Compound & Space group & System & measured & Theory & Remark & Result \\
\hline
Ag$_{2}$AlSbSe$_{4}$ & I$\bar{4}$ & - & - & DD-PBE0 & - & calculated bandgap energy 1.6 eV \\
Ag$_{2}$SrZn$_{3}$ & P6/mmm & - & - & r2SCAN & - & density of electronic states g(E) within roughly 0.2 eV on either side of the Fermi level 0.445 states/eV per atom; orientationally averaged unscreened plasma frequency 6.613 eV; ħω_p,ab 6.314 eV; intraband plasma energy for polarisation parallel to the c axis 7.173 eV; ρ × λ (directional average) 10.89 10⁻¹⁶ Ω m²; ab-plane ρ × λ 11.44 10⁻¹⁶ Ω m² \\
Al$_{2}$As$_{3}$Ga$_{2}$P & Fmm2 & - & - & PBEsol & - & V/N 22 A^3/atom \\
GeO$_{4}$Ti & I$\bar{4}$m2 & -3.6% biaxial strain parallel to (110) & - & PBEsol+U & - & energy relative to the unstrained structure 23.95 meV per atom; average in-plane normal stress (+ tensile, − compressive) -9.606 GPa \\
CuGe$_{4}$S$_{2}$Se$_{3}$ & R3m & - & - & HSE06 & - & calculated bandgap energy 0.0 eV \\
Pb$_{5}$S$_{6}$Sn & C2/m & - & - & WC & - & formation energy -0.6 eV/atom \\
Mn$_{3}$N & P6$_{3}$22 & - & - & r2SCAN & not the ground state; doubtful & frequency of the lowest Γ-point optical mode (negative values denote imaginary frequencies) 148.3 1/cm \\
Al$_{4}$AsGaSb$_{4}$ & R3m & - & - & r2SCAN & - & formation energy -0.3 eV/atom \\
AlGa$_{2}$InSb$_{4}$ & P$\bar{4}$2m & - & - & LDA & doubtful: it includes the strain energy of another functional's geometry & formation energy -0.1 eV/atom \\
Ga3AlN2P2 & P3m1 & on the lattice of Ga3AlN2As2 & - & HSE06 & without LO-TO splitting & highest optical phonon frequency at Γ 609 1/cm \\
Al7P6As & R3m & - & - & r2SCAN & without LO-TO splitting & highest optical phonon frequency at Γ 487 1/cm \\
M-YTaO4 & C2/c & +3% uniaxial strain along [100] & - & r2SCAN & - & energy relative to the unstrained structure 5.546 meV per atom; uniaxial stress (+ tensile, − compressive) 4.272 GPa \\
VIr2Zn & P4/mmm & - & - & LDA & - & frequency of the lowest Γ-point optical mode (negative values denote imaginary frequencies) 92.34 1/cm \\
Nb2CrCu & Fm-3m & - & - & r2SCAN & - & ν$_{H}$ 0.402; v$_{L}$ (polycrystal) 5.510 km/s; S-wave velocity of the polycrystalline material 2.234 km/s; θ$_{D}$^el 306.1 K \\
CuS & P4$_{2}$/mmc & - & CuS (hexagonal, P63/mmc): density 4.64 g/cm³ & r2SCAN & - & a-axis lattice constant 3.445 Å; c lattice constant 6.016 Å; mass density 4.448 g/cc; mean NN distance 2.287 Å; average distance from S to its 4 nearest neighbors 2.287 Å \\
AgF$_{6}$GaRb$_{2}$ & P$\bar{3}$m1 & - & - & PBEsol & - & static relative permittivity 6 \\
Sc2S2Te & Immm & - & - & HSE06 & - & calculated E$_{g}$^dir 2.204 eV \\
C54 Ge$_{2}$Ti & Fddd & +2% biaxial strain parallel to (100) & unstrained Ge2Ti (Fddd): volume 15.97 Å³/atom (diffraction) & LDA & - & V/N 16 A^3/atom \\
CrHf$_{2}$N & Immm & - & - & PBEsol+SOC & - & magnetic moment 0.1 μ_B/atom \\
Al$_{2}$Fe$_{3}$Ge & P4/mmm & - & - & PBEsol & - & bulk modulus K 201 GPa \\
AsSc$_{2}$Te & R$\bar{3}$m & - & - & OFR2 & - & density of electronic states g(E) within roughly 0.2 eV on either side of the Fermi level 0.461 states/eV per atom; average Fermi velocity 4.711 10⁵ m/s \\
cubic perovskite FeO$_{3}$Sr & - & - & saturation moment per atom 0.7 μB (in a saturating field, 4 K, pulsed-field magnetization along [111]) & r²SCAN+SOC & - & magnetic moment 0.8 μ_B/atom \\
La4In3Ga & R-3m & - & - & PET-OMAD-S (machine-learned potential) & - & elastic stiffness c11 75.28 GPa; elastic stiffness c12 54.52 GPa; elastic stiffness c13 29.74 GPa; elastic stiffness c33 105.9 GPa; elastic stiffness c44 1.30 GPa \\
Au$_{2}$BaGa$_{2}$ & I4/mmm & ε = +2.25% along [001], all other strain components zero & - & PET-OMat-S (machine-learned potential) & without LO-TO splitting & highest optical phonon frequency at Γ 143 1/cm \\